| Compound | Symmetry | Case | Theory | Result | experiment |
|---|---|---|---|---|---|
| calcite-type gallium borate | - | - | HSE06 | formation enthalpy -2.2 eV per atom | - |
| GaSb(PO4)2 | P1 | - | G0W0 with spin-orbit coupling | computed bandgap 6.8 eV | - |
| BaAl2Si2 | Pnma | - | r2SCAN | volume 23 A^3/atom | volume = 23.17 Å³/atom (90 K, diffraction) |
| ZrSnS3 | Pnma | - | HSE06+D3 | computed bandgap 1.3 eV | band gap = 1.16 eV (powder, optical measurement) |
| LiMg2Au | Fm-3m | wavelength: 633, thickness: 10 | PBEsol | a* 25; CIELAB b* 17; metric chroma (C*) 30; planar-surface α_s 23 %; luminous transmittance in daylight (10 nm film) 66 %; width of the photon-energy range with indefinite permittivity 0.00 eV | - |
| Li2Ti3Ag4Cd(001) surface | P4/mmm | another cut of the same face | r2SCAN | surface energy γ 0.9 J/m² | - |
| Cd6PdO8 | Fm-3m | - | r2SCAN | electron effective mass 0.23 m0 | - |
| PbAl3Te4 | P-3m1 | - | r²SCAN+rVV10 | volume 33 A^3/atom | - |
| Ag3VO4 | I-42m | - | r²SCAN+rVV10 | effective hole mass m_h* along the direction of largest mass 2.62 m0; energy separation to the next band at the valence band maximum 0.77 eV; smallest splitting between the lowest and next conduction bands near the conduction band minimum 1.55 eV; closest approach in energy of the top valence band to the next lower band around the VBM 0.47 eV; splitting between the spin-up and spin-down conduction band minima 0.00 eV; depth of the highest opposite-spin valence state below the valence band maximum 0.00 eV | - |
| KCuZrTe3 | Cmcm | - | r2SCAN | formation enthalpy -1.0 eV per atom | - |
| Lu2C3Cl2 | I4/mmm | - | r²SCAN+D4 | formation enthalpy -0.9 eV per atom | - |
| PbBeGeO4 | I-4 | - | r2SCAN | ρ 6.15 g cm⁻³; signed distance to the hull of all other phases (positive above) 36 meV per atom | - |